Calculated properties

[PET-MAD-S 1.6+D3(BJ) (machine-learned potential)] HfTiF8 in P2: volume = 13.7 Å³/atom
[SevenNet-0+D3(BJ) (machine-learned potential)] cubic perovskite YAlO3 in Pm-3m: volume = 10.1 Å³/atom; vs experiment: YAlO3 (P63/mmc): volume 12.34 Å³/atom (diffraction)
[LDA] BaZnF4 in R-3m, at 5 GPa: volume = 13.4 Å³/atom; vs experiment: BaZnF4 (Cmc21) at ambient pressure: volume 14.79 Å³/atom (10 K, diffraction)
[PET-MAD-S 1.6 (machine-learned potential)] InGaPAs in R3m, no. 160, -0.75% biaxial strain in the (0001) plane: volume = 24.0 Å³/atom
[PBEsol] Co₃NiSi₄ in R3, no. 146, -0.75% biaxial strain in the (0001) plane: volume = 10.6 Å³/atom
[Stillinger-Weber (force field)] 10H-zinc sulfide in P6₃mc, no. 186, -1.6% biaxial strain in the (0001) plane: volume = 19.5 Å³/atom; vs experiment: unstrained ZnS (10-layer polytype, P63mc): volume 19.76 Å³/atom (diffraction)
[SevenNet-l3i5 (machine-learned potential)] Cd₂Sn₂S₃Te in Pmmm, no. 47, at 1 GPa: volume = 24.1 Å³/atom
[PBE] delta′-NbN in P63/mmc, +2% uniaxial strain along [0001]: volume = 11.0 Å³/atom; vs experiment: unstrained NbN (P63/mmc): volume 10.55 Å³/atom (diffraction)
[r²SCAN+rVV10] MoSeTe in P3m1, no. 156, at 2 GPa: volume = 22.1 Å³/atom
[PBE] TaWMoP3 in Amm2, +2.4% uniaxial strain along [100]: volume = 15.2 Å³/atom
[PBE] RuBC in P6̄m2, no. 187 (remark: not the ground state): volume = 9.0 Å³/atom
[PBE+D3(BJ)] In₂Ga₂SSe₃ in P3m1, no. 156, -2% biaxial strain in the (0001) plane: volume = 25.4 Å³/atom
[non-SCC DFTB (tight binding)] beta-tridymite silica, -3% biaxial strain in the (11-20) plane: volume = 15.8 Å³/atom; vs experiment: unstrained SiO2 (P63/mmc): volume 15.23 Å³/atom (diffraction)
[PBE] L12 ZnPt3 in Pm-3m: volume = 15.2 Å³/atom; vs experiment: volume 14.75 Å³/atom (diffraction)
[PBE] Mn₃AlC in Pm3̄m, no. 221, spins alternating (111) planes: volume = 11.1 Å³/atom
[GFN1-xTB (tight binding)] fluorite-type cobalt disilicide, +2% uniaxial strain along [111]: volume = 13.8 Å³/atom; vs experiment: unstrained CoSi2 (Fm-3m): volume 12.87 Å³/atom (diffraction)
[SevenNet-0 (machine-learned potential)] CdMn₃Te₄ in P3̄m1, no. 164, +2% uniaxial strain along [11-20] (remark: not the ground state): volume = 24.9 Å³/atom
[r²SCAN] Ga3SbAs2 in I-4m2: volume = 24.7 Å³/atom
[MACE-MPA-0 (machine-learned potential)] SrBaRu₂O₆ in Fm3̄m, no. 225, at 4 GPa: volume = 12.7 Å³/atom
[PET-MAD-S 1.6 (machine-learned potential)] GeSi₅ in Imm2, no. 44, at 2 GPa: volume = 20.1 Å³/atom
[PBEsol] zinc-blende mercury selenide in F4̄3m, no. 216, at 0.5 GPa: volume = 28.5 Å³/atom; vs experiment: HgSe (F-43m) at ambient pressure: volume 27.98 Å³/atom (diffraction)
[r²SCAN] InBP2 in P3m1, +2% uniaxial strain along [0001]: volume = 18.4 Å³/atom
[PET-OMAD-S (machine-learned potential)] BaSrZr₂O₆ in Fm3̄m, no. 225: volume = 14.4 Å³/atom
[r²SCAN] BaHfO₂S in P4/mmm, no. 123: volume = 17.9 Å³/atom
[PBEsol] Ge₂SiN₄ in Cc, no. 9, -3% uniaxial strain along [010]: volume = 10.6 Å³/atom
[vdW-DF2] SnHfGe₂ in R3m, no. 160: volume = 31.8 Å³/atom
[GFN1-xTB (tight binding)] Ti₂CN in R3̄m, no. 166, +1.5% uniaxial strain along [1-100]: volume = 9.6 Å³/atom
[PBEsol+D3] ordered In₀.₅Ga₀.₅S in R3m, no. 160: volume = 22.7 Å³/atom
[GFN1-xTB (tight binding)] InGa₂P₃ in Cc, no. 9: volume = 23.4 Å³/atom
[PBE] Zn₂GeSiN₄ in P2₁, no. 4, -2% uniaxial strain along [100]: volume = 11.0 Å³/atom
[PBE] Cd₂WMoO₈ in P2, no. 3, -2.4% uniaxial strain along [001]: volume = 13.0 Å³/atom
[PBEsol] In₆P₅As in C222, no. 21, +1.2% biaxial strain in the (001) plane: volume = 26.1 Å³/atom